First-principles data

Task: estimate the r²SCAN result for K₃Zn₂F₇ in I4/mmm, #139.
Answer: formation energy from the elements -2.9 eV/atom

Task: estimate the r²SCAN result for Li2NbN2 in P-3m1.
Answer: formation energy from the elements -1.0 eV/atom

Q: What does r2SCAN+D4 give for NOF3 in R3m?
A: The formation energy from the elements is -0.6 eV/atom.

Task: estimate the r²SCAN result for HfTi2O3 in P-62m.
Answer: formation energy from the elements -2.8 eV/atom

Task: estimate the r²SCAN result for Mg₂Si in P6̄2m, #189.
Answer: formation energy from the elements -0.1 eV/atom
Experimentally, Mg2Si (Fm-3m) has a formation enthalpy of -67 kJ/mol.

Q: What does r²SCAN give for CaGeB in P6̄m2, #187?
A: The formation energy from the elements is -0.3 eV/atom.

Task: estimate the r2SCAN+rVV10 result for ZnSO₄ in I4̄, #82.
Answer: formation energy from the elements -1.6 eV/atom
Experiment gives ZnSO4 (Pnma) a formation enthalpy of -983 kJ/mol (powder, standard thermochemical table).

Task: estimate the r2SCAN+rVV10 result for zinc-blende BeSe in F4̄3m, #216.
Answer: formation energy from the elements -0.9 eV/atom